First-principles data

crystal & symmetry & system & functional & result & measured \\
\hline
intermetallic V2Ru & I4/mmm, No. 139 & (114) surface & r2SCAN & vacuum work function 4.00 eV & - \\
ZnInO(PO4) & C2/c & - & HSE06 & calculated smallest direct gap 4.80 eV & - \\
Tl2GeO3 & P63/mmc & (10-10) surface & r2SCAN & surface energy γ 0.23 J m-2 & - \\
Mn8Ca6Na2H3Si15BO45 & P1, No. 1 & neutral silicon vacancy, Si-rich limit & r2SCAN+U & defect formation enthalpy ΔH_f 4.84 eV & - \\
Ti2ScGeN2 & R-3m, No. 166 & - & r2SCAN & G 123 GPa; tensile modulus 304 GPa & - \\
Pd15Se2 & Cmmm & - & r2SCAN & ρ_calc 10.89 g/cm3; energy relative to the most stable decomposition products 22 meV atom⁻¹; E_coh 4.00 eV/atom; D(E_F) 0.79 per eV per atom & - \\
vanadium molybdenum aluminum silicide VMoAl3Si & Pc, No. 7 & - & r2SCAN & ρ_calc 4.83 g/cm3; E_coh 4.60 eV/atom; D(E_F) 0.255 per eV per atom & - \\
cesium scandium zirconium nitride CsSc3Zr4N8 & P3m1, No. 156 & - & r2SCAN & magnetic moment 0.00 μ_B/atom & - \\
Li2In3GaAs2Te2Se2 & P-4m2 & - & HSE06 & calculated smallest direct gap 0.88 eV; calculated E_g (with SOC) 0.69 eV & - \\
KZr18C9Br18 & P-3m1 & - & r2SCAN & ρ_calc 4.87 g/cm3; energy relative to the most stable decomposition products 10 meV atom⁻¹; E_coh 5.69 eV/atom; D(E_F) 0.37 per eV per atom & - \\
iron nickel antimonide FeNiSb6 & Pn-3, No. 201 & - & r2SCAN & magnetic moment 0.00 μ_B/atom & - \\
rubidium potassium tin oxide RbKSn2O3 & R-3m, No. 166 & - & r2SCAN+rVV10 & average volume per atom 21.8 Å³/atom & - \\
intermetallic LaRh & P63/mmc, No. 194 & - & r2SCAN & average volume per atom 29.4 Å³/atom & - \\
magnesium aluminum telluride MgAl2Te4 & Aem2, No. 39 & - & derived from HSE06, and from the study of doping limits (r2SCAN+rVV10, against HSE06's band edges) & energy difference between the n-type and p-type doping limits 0.95 eV & - \\
yttrium metaborate & Pbcn, No. 60 & - & r2SCAN+rVV10 & bulk modulus B_0 124 GPa & - \\
Ba5Sb4Te3 & C2/m, No. 12 & - & r2SCAN+rVV10 & G 15 GPa; tensile modulus 40 GPa & - \\
Sn2TeSe & R3m, No. 160 & - & r2SCAN+rVV10 & ρ_calc 6.26 g/cm3; energy relative to the most stable decomposition products 30 meV atom⁻¹; E_coh 3.39 eV/atom & - \\
Mg7Co2O9 & Fm-3m & - & r2SCAN+U & G 120 GPa; tensile modulus 292 GPa & - \\
Ga2MgSiN4 & Pmn21, No. 31 & - & r2SCAN+rVV10 & G 112 GPa; tensile modulus 282 GPa & - \\
GaGeH3CO3 & P-1 & - & r2SCAN+D4 & formation enthalpy -1.08 eV/atom & - \\
niobium tetratelluride & P4/mcc, No. 124 & - & r2SCAN+rVV10 & average volume per atom 29.6 Å³/atom & volume 28.88 Å³/atom (diffraction) \\
Ti7Mg2O2N7 & I4/mmm, No. 139 & - & r2SCAN+rVV10 & magnetic moment 0.00 μ_B/atom & - \\
(C16H17ONSe)(C16H17O2N) & P1, No. 1 & - & r2SCAN+D4 & calculated energy gap 2.40 eV & - \\
Mn5Ba4Rb2TeO18 & R-3m, No. 166 & - & r2SCAN+U & largest local moment 2.69 Bohr magnetons; magnetisation μ_0M 0.00 T; energy change from FM to the most stable non-FM ordering -64 meV per magnetic atom & - \\